PET-OMAD-S (machine-learned potential) run on In2AlAs2Sb in Cm, (010) surface, 6.5 Å film finished: γ_surf = 0.5 J m-2
HSE run on Ir₃Ni in P6̄m2, neutral nickel-on-iridium antisite (next to 12 Ir), 36-atom cell, Ir-rich (remark: doubtful: it includes the strain energy of another functional's geometry) finished: energy of formation = -0.3 eV
r2SCAN+rVV10 run on Bi4S3Te3 in Cm, neutral S-on-Te antisite (site 2 of 3), 30-atom cell, from the pure elements (remark: doubtful: it includes the strain energy of another functional's geometry) finished: energy of formation = -0.2 eV
LDA run on Fe₄CoAl₂ in R3̄m, (0001) surface plane, 5.8 Å film finished: electron work function = 4.6 eV
r2SCAN+rVV10 run on Zr₂VTe₆ in C2/m finished: magnetic moment = 0.2 Bohr magnetons per atom
r²SCAN run on Cs₂WSBr₅ in I4mm, phosphorus-for-sulfur substitution, 1 in 4 finished: a = 7.564 angstrom, c = 10.86 angstrom, average distance from the dopant site to its nearest neighbor = 2.127 angstrom, volume change per atom = 0.332 %
HSE run on Mg₃La₃PdAu₂ in P31m, neutral lanthanum-on-magnesium antisite, 54-atom cell finished: D(E) averaged from about 0.4 eV below to about 0.4 eV above EF = 0.713 states/eV per atom
BEEF-vdW run on HfV2SnS8 in Pm, sheet, 1 layer finished: D(E) averaged from about 0.2 eV below to about 0.2 eV above EF = 0.385 states/eV per atom, spin polarisation in the vicinity of the Fermi level = 92.89 %, largest atomic spin magnetic moment = 1.111 Bohr magnetons
r2SCAN+D3(BJ) run on ordered HfTaS₀.₅Se₃.₅ in P3m1, scandium-for-tantalum substitution (next to 3 S and 3 Se), 1 in 6 finished: a = 3.638 angstrom, c = 24.62 angstrom, average distance from the dopant site to its 6 nearest neighbors = 2.640 angstrom, volume change per atom = 1.321 %
GW (G₀W₀@r2SCAN) run on SnSSe in R3m, neutral vacancy on the sulfur sublattice (site 2 of 2), 24-atom cell finished: calculated maximum gap around the Fermi energy = 1.188 eV, calculated energy gap between occupied and unoccupied states = 1.188 eV; vs expt.: SnSSe (alloy, P-3m1): band gap = 1.59 eV (nanostructure, diffuse reflectance)
r²SCAN run on Ti₃CrCN₃ in R3m, neutral nitrogen-on-carbon antisite, 32-atom cell, from the pure elements (remark: doubtful: it includes the strain energy of another functional's geometry) finished: energy of formation = -1.9 eV
HSE12 run on KMnF3, (100) film, about 9 Å thick, with Cl for the outermost F finished: electron affinity = 2.7 eV
MACE-MPA-0 (machine-learned potential) run on YScPd in P31m, zinc-for-scandium substitution, 1 in 9 finished: ΔE_sub = -0.4 eV
r²SCAN run on GaSF, neutral vacancy on the gallium sublattice in a sheet, 48-atom cell (remark: doubtful) finished: IP = 7.2 eV
SevenNet-0 (machine-learned potential) run on Au₅Ag₄Zn in P4/mmm finished: single-crystal elastic constant C44 = 11.77 GPa, polycrystalline Poisson's ratio ν (Hill average) = 0.456, longitudinal sound velocity vl (polycrystalline) = 2.921 km s⁻¹, polycrystalline transverse sound velocity = 0.835 km s⁻¹, elastic-constant Debye temperature TD = 108.8 K
rMS-RPBEl run on Nb2Se3 in P3m1, sheet, 1 layer finished: D(E) averaged from about 0.2 eV below to about 0.2 eV above EF = 0.458 states/eV per atom
r2SCAN+SOC run on Ba2Se3 in I41md, (110) surface, 12.8 Å film finished: electron affinity = 3.4 eV
MVS run on CrRu₂Zn in P4/mmm, neutral oxygen interstitial, 32-atom cell finished: D(E) averaged from about 0.4 eV below to about 0.4 eV above EF = 0.843 states/eV per atom
HSE run on ZrPdAs in P6₃/mmc, silver-for-palladium substitution, 1 in 12 finished: calculated energy gap between occupied and unoccupied states = 0.000 eV
HISS run on Ta₅W₄Zn, (101) film, about 13 Å thick ({510} on the underlying cubic axes), with Nb for the outermost Ta finished: calculated Eg = 0.0 eV
r2SCAN+SOC run on Ti₄Nb₃Pt₂ in P3̄m1 finished: ΔHf = -0.5 eV/atom
r²SCAN run on ordered HgSe₀.₅Te₀.₅ in Pmn2₁, (100) surface plane, 4.5 Å film finished: IP = 5.4 eV
r2SCAN+rVV10 run on HfTaS₂Se₂ in Cm, sheet, 1 layer finished: D(E) averaged from about 0.2 eV below to about 0.2 eV above EF = 0.373 states/eV per atom
r2SCAN+D3(BJ) run on GaSnTe in C2/m finished: D(E) averaged from about 0.4 eV below to about 0.4 eV above EF = 0.090 states/eV per atom, G_Hill = 15.15 GPa, Young's modulus E in the Hill approximation = 38.24 GPa, polycrystalline Poisson's ratio ν (Hill average) = 0.262
MS0 run on Sc5Ga3 in C2/m, In substituting for Ga (site 2 of 2), 1 in 12 (remark: doubtful: it includes the strain energy of another functional's geometry) finished: ΔE_sub = 0.4 eV
GAM run on MoSi2-type Ti₂Pd, tungsten-for-palladium substitution, 20% W finished: D(E) averaged from about 0.4 eV below to about 0.4 eV above EF = 1.093 states/eV per atom
GGA-PBEsol run on Cu₂GeSSe₂ in Imm2 finished: D(E) averaged from about 0.2 eV below to about 0.2 eV above EF = 0.184 states/eV per atom, G_Hill = 28.84 GPa, Young's modulus E in the Hill approximation = 76.66 GPa, polycrystalline Poisson's ratio ν (Hill average) = 0.329, longitudinal sound velocity vl (polycrystalline) = 4.588 km s⁻¹, polycrystalline transverse sound velocity = 2.316 km s⁻¹
GGA-PBEsol run on Ba₂Nb₅O₉ in P4/mmm, tantalum-for-niobium substitution (5-fold site), 1 in 10 finished: D(E) averaged from about 0.4 eV below to about 0.4 eV above EF = 0.206 states/eV per atom
r²SCAN run on Fe₄CoPdNi₂ in I4mm, (100) surface plane, 3.6 Å film finished: γ_surf = 2.2 J m-2
GGA-PBEsol run on Sc₅Pb₃ in P6₃/mcm, antimony-for-lead substitution, 1 in 12 finished: D(E) averaged from about 0.4 eV below to about 0.4 eV above EF = 0.792 states/eV per atom
TPSS run on TiNbCSn in P6̄m2, gallium-for-tin substitution (next to 6 Nb and 6 Sn), 1 in 8 finished: D(E) averaged from about 0.4 eV below to about 0.4 eV above EF = 0.496 states/eV per atom
r²SCAN run on ordered ZnSe₀.₂Te₀.₈ in Cm, neutral zinc-on-tellurium antisite (site 4 of 4), 30-atom cell finished: average nearest-neighbor outward relaxation at the defect site = -0.195 angstrom, maximum atomic displacement in the host lattice = 0.894 angstrom